Q: What does r²SCAN give for NbZr2O6 (P-3m1) (+3.6% biaxial strain in the (0001) plane) (remark: doubtful: the average over energy may be far from the value at the Fermi level itself, and can even change the other way)?
A: The density of states within about 0.2 eV of the Fermi level is 0.667 states/eV per atom.

Task: estimate the PET-OMAD-S (machine-learned potential) result for AgSn (Pm3̄m, cubic).
Answer: energy of formation 0.06 eV/atom

Q: What does PBEsol give for Li2GaPTe (P4/mmm)?
A: The lattice constant a is 3.569 Å, the lattice constant c is 7.692 Å, the density is 4.105 g/cm³ and the mean distance to the nearest neighbour is 2.549 Å.

Task: estimate the HSE06 result for a freestanding sheet of SnPtS₂Se₂ (+0.8% biaxial strain in its plane) (remark: doubtful: the k-points may have missed a band edge, or a crossing of bands).
Answer: electron affinity 4.55 eV

Task: estimate the PBEsol result for AuSbAsBr (R3m, rhombohedral).
Answer: energy of formation -0.04 eV/atom

Task: estimate the r²SCAN result for Pb₂CGe (R3m, rhombohedral).
Answer: energy of formation 0.96 eV/atom

Q: What does PBE give for CaMnPb₂ (I4/mmm, tetragonal) (on the lattice of SrMnPb2)?
A: The mean distance to the nearest neighbour is 3.112 Å and the mean distance from the Ca site to its 12 nearest neighbours is 3.576 Å.

Q: What does PET-MAD-S 1.6 (machine-learned potential) give for LiLa₄CuO₈ (Cmmm, orthorhombic) (+2.4% uniaxial strain along [100], other dimensions held)?
A: The energy relative to the unstrained cell is 4.775 meV/atom and the uniaxial stress, positive in tension is 4.802 GPa.

Task: estimate the PBEsol result for Ge₂Bi₂SeSTe₃ (Cm, monoclinic).
Answer: shortest distance from Ge to its first shell of neighbours 2.373 Å and longest distance from Ge to its first shell of neighbours 3.156 Å

When Cr3AlB4 (Pmmm) is measured, the volume is 8.83 Å³/atom (diffraction).
Q: What does r²SCAN give for Cr₃AlB₄ (Pmmm, orthorhombic)?
A: The volume is 8.6 Å³/atom.

Q: What does PBEsol give for LiWO₃ (R3̄c, rhombohedral)?
A: The elastic constant C33 is 259.6 GPa and the elastic constant C44 is 114.6 GPa.

Q: What does PET-OMat-S (machine-learned potential) give for LaPd2Al3 (P6/mmm)?
A: The lowest optical phonon at the zone centre (negative if imaginary) is 102.4 cm⁻¹.

Q: What does PET-OMat-S (machine-learned potential) give for PdNi₇ (C2/m, monoclinic)?
A: The shear modulus (Hill average) is 84.76 GPa and the Young's modulus (Hill average) is 222.6 GPa.

Q: What does PET-OMat-S (machine-learned potential) give for ordered PtGe₀.₂₅Si₀.₇₅ (Pm, monoclinic) (+1% biaxial strain in the (010) plane)?
A: The volume is 15.8 Å³/atom.

When AlAsO4 (P3121) is measured, the volume is 13.61 Å³/atom (173 K, diffraction).
Q: What does MACE-MPA-0 (machine-learned potential) give for aluminum arsenate (I4̄, tetragonal)?
A: The volume is 17.6 Å³/atom.

Q: What does r²SCAN give for Ti₃Al₃C₅ (P6₃/mmc, hexagonal) (+2% biaxial strain in the (0001) plane)?
A: The density of states within about 0.4 eV of the Fermi level is 0.132 states/eV per atom, the energy relative to the unstrained cell is 13.71 meV/atom and the mean in-plane stress, positive in tension is 10.05 GPa.